Computed values

With DFT (r2SCAN), we obtain for intermetallic Mn2IrCo3Ga2 in P-4m2 a lattice constant a of 4.100 Å and a cell parameter along the c axis of 5.794 Å. With DFT (r2SCAN), we obtain for a Sn dopant on a Pd site in intermetallic Pd2In3 in P-3m1 (doped with 25% tin) a lattice constant a of 4.501 Å, a cell parameter along the c axis of 6.449 Å, a ⟨d⟩ from the doped site to its 11 NNs of 3.432 Å and a ΔV/V (per-atom volumes) of 13.31 %. Calculations on Fe substituting for Co in RhCoAl2 in Fm-3m (1 in 8) with DFT (r2SCAN) yield a lattice constant a of 5.819 Å, a ⟨d⟩ from the doped site to its 8 NNs of 2.505 Å and a ΔV/V (per-atom volumes) of 0.009 %. With hybrid DFT (HSE06), we obtain for In2MgSe2Te2 in C2 a lattice constant a of 8.574 Å, a unit-cell edge length b of 12.02 Å, a cell parameter along the c axis of 6.114 Å, a ρ of 4.845 g/cm3, an average nearest-neighbor distance of 2.661 Å and a conventional unit cell angle β of 133.5 °. In experiments on NiLa2O4 (Cmce), a = 5.442, b = 12.49, c = 5.536 Å (diffraction, on the paper's own axes). With DFT-PBEsol, we obtain for low-temperature orthorhombic NiLa2O4 a lattice constant a of 5.299 Å, a unit-cell edge length b of 12.79 Å and a cell parameter along the c axis of 5.353 Å. Calculations on Ta substituting for Ti in gamma-TiAl in P4/mmm (1 in 16) with DFT (r2SCAN) yield a lattice constant a of 2.814 Å, a cell parameter along the c axis of 4.060 Å, a ⟨d⟩ from the doped site to its 12 NNs of 2.835 Å and a ΔV/V (per-atom volumes) of 0.141 %. With r2SCAN+D3(BJ), we obtain for the hafnium zirconium titanium sulfide Hf2ZrTi2S10 in P-3m1 a lattice constant a of 3.558 Å and a cell parameter along the c axis of 28.94 Å. Calculations on Zn substituting for Hg in β-HgS in F-43m (6.25% Zn) with DFT (r2SCAN) yield a lattice constant a of 5.893 Å, a ⟨d⟩ from the doped site to its 4 NNs of 2.358 Å and a ΔV/V (per-atom volumes) of -1.808 %.